We ran PBEsol on Ag2EuSi2 (space group I4/mmm) and found that its lattice parameter a is 4.218 Å, its c is 10.48 Å, its calculated density is 7.550 g/cm^3 and its nearest-neighbor distance averaged over all atoms is 2.590 Å. In experiments on it, a = 4.309, c = 10.49 Å (diffraction).
We ran r2SCAN+SOC on InZn2LaMg (space group F222) and found that its density of electronic states g(E) within roughly 0.4 eV on either side of the Fermi level is 0.524 states/eV per atom.
We ran r2SCAN on BaAuNaTe2 (space group P2/c) and found that its static εr is 10.9.
We ran r2SCAN on calcium peroxide (space group Immm) (at 5 gigapascals) and found that its largest Ca–ligand distance in the first coordination shell is 2.381 Å and its (V − V0)/V0 is -4.340 %.
We ran r2SCAN+D3(BJ)-ATM on Cd3AuCa (space group I4mm) and found that its mean atomic volume is 23.5 Å3/atom.
When ordered Rb0.5K0.5SbS2 (space group C2) is calculated with MS2, the computed E_gap is 1.90 eV.
When AuLiO2 (space group C2/m) is calculated with PBEsol+D3(BJ), the mean atomic volume is 10.7 Å3/atom.
When Au4V3Nb5 (space group P1) is calculated with HSE06 (remark: doubtful: the cell and its end members may not have kept one structure), the V2Au–Nb2Au mixing energy (C2/m endmembers as reference) is 9.911 meV atom⁻¹.
We ran r2SCAN+D4 on Te2SeSO8 (space group Cm) and found that its enthalpy of formation is -1.02 eV per atom.
We ran B1WC on GdScO3 (space group Pnma) (+3% uniaxial strain along [100], other dimensions held) and found that its magnetic moment is 1.40 μB/atom.
We ran PBEsol on InPdBaSi2 (space group I4mm) and found that its enthalpy of formation is -0.50 eV per atom.
We ran vdW-DF2 on PbGeS2Se2 (space group C2/m) and found that its lowest zone-centre optic mode frequency (negative when imaginary) is -162.3 cm-1.
We ran PBEsol on Ta2Cu (space group Fmmm) (remark: without LO-TO splitting) and found that its top zone-centre optical mode is 209 cm-1.
We ran HSE03 on MoNb (space group Fd-3m) and found that its bulk modulus B is 235 GPa.
When InBiS3 (space group Cmc2_1) is calculated with LDA (remark: doubtful), the mh* (harmonic average over directions) is 1.006 m_0.
When ordered WVS0.5Se3.5 (space group P3m1) is calculated with r2SCAN+rVV10, the calculated density is 7.210 g/cm^3, the nearest-neighbor distance averaged over all atoms is 2.489 Å, the lattice parameter a is 3.298 Å, the c is 25.78 Å and the avg. NN distance at the V site (6 neighbors) is 2.459 Å.
We ran HSE06 on Ni4VNb (space group Cmmm) and found that its density of electronic states g(E) within roughly 0.4 eV on either side of the Fermi level is 0.358 states/eV per atom and its largest normal-mode wavenumber at the simulation cell's Brillouin-zone center is 285.0 cm-1.
When AlBiPAs (space group P-4m2) is calculated with HSE06, the enthalpy of formation is -0.04 eV per atom.
We ran HSE06+D3 on copper(I) dicyanamide (space group Cmcm) and found that its computed E_gap is 3.87 eV.
We ran r2SCAN+SOC on ordered Ta0.25Nb0.75VAl (space group Pmm2) (+1% (001) biaxial strain, out-of-plane dimension fixed) and found that its density of electronic states g(E) within roughly 0.4 eV on either side of the Fermi level is 0.828 states/eV per atom, its ΔE vs. the undeformed cell is 3.757 meV atom⁻¹ and its avg. in-plane stress (+ = tension) is 3.864 GPa.
When β-CuCNS (space group P6_3mc) is calculated with PBEsol, the mean atomic volume is 16.6 Å3/atom. Measurements on CuCNS (Pbca) find a volume of 16.53 Å³/atom (diffraction).
We ran mBJ on WPtPbO6 (space group P312) (remark: doubtful) and found that its mh* (harmonic average over directions) is 2.056 m_0.
When rubidium hexachlorotellurate (space group I4/m) is calculated with LDA (remark: doubtful), the mh* (harmonic average over directions) is 1.468 m_0.
When Pd3Ca2Si (space group R-3m) is calculated with PBEsol, the enthalpy of formation is -0.83 eV per atom.
When ordered AlP0.25As0.5Sb0.25 (space group I-42m) is calculated with PBEsol, the aggregate shear-wave velocity VS is 3.234 km s⁻¹ and the elastic Debye temperature θD is 373.5 K.
When beta1-Cu3Al (space group Fm-3m) (+1% uniaxial strain along [001]) is calculated with r2SCAN, the lowest zone-centre optic mode frequency (negative when imaginary) is 162.2 cm-1.
When ZnAgPdBa (space group R3m) is calculated with LDA+SOC, the computed E_gap is 0.00 eV.
We ran LDA on ordered CuInTe0.5S1.5 (space group C2) and found that its enthalpy of formation is -0.48 eV per atom.
When CuFeN (space group P4/nmm) (at 12 gigapascals) is calculated with HSE06, the lowest zone-centre optic mode frequency (negative when imaginary) is 88.75 cm-1.
When Cd3AgLa2 (space group P-6m2) (at 1.5 gigapascals) is calculated with WC, the mean atomic volume is 24.2 Å3/atom.
When ordered PbSe0.5Te0.5 (space group P4/nmm) (+2.4% (001) biaxial strain, out-of-plane dimension fixed) is calculated with PBEsol (remark: without LO-TO splitting), the top zone-centre optical mode is 124 cm-1.
When Sn2Ir3Ti3Li3Si (space group Imm2) is calculated with PBEsol (remark: doubtful), the static εr is 31.2.